HSE06 predicts that rhombohedral ordered In₀.₈Ga₀.₂P₀.₂Sb₀.₈ [R3m] has a mean density of states in a window of roughly ±0.2 eV centred on E_F of 0.026 states/eV per atom.
SCAN predicts that KAuS2 [P4/mbm] has a calculated band-gap energy of 1.40 eV.
As measured, Mg0.25Zn0.75O (alloy, wurtzite, P63mc) has a band gap of 3.8 eV (film, 300 K, optical absorption). GGA-PBEsol predicts that MgZn3O4 [Cmmm] (-3.6% uniaxial strain along [100]) has a calculated band-gap energy of 1.33 eV.
HSE06 gives monoclinic ordered AgGaS₁.₅Te₀.₅ [C2] ((010) plane strained biaxially by +1.5%, remaining dimensions unchanged) a mean NN distance of 2.424 Å, a min. Ag–1NN distance of 2.591 Å and a longest Ag–X distance (X = first-shell neighbor) of 2.794 Å.
GGA-PBEsol gives orthorhombic ordered AlP₀.₄As₀.₄Sb₀.₂ [Imm2] (under 6 GPa pressure) (remark: without LO-TO splitting) a maximum zone-center phonon frequency (no LO-TO splitting) of 454 cm⁻¹.
r²SCAN predicts that Sr3PbTe4 [P4/mmm] has a formation energy of -1.66 eV/atom.
r²SCAN gives CdHgZnSe3 [Cc] a conduction-band effective mass of 0.06 m₀.
BEEF-vdW predicts that monoclinic BaAu₂Sn₂ [P2₁/m] has a calculated band-gap energy of 0.00 eV.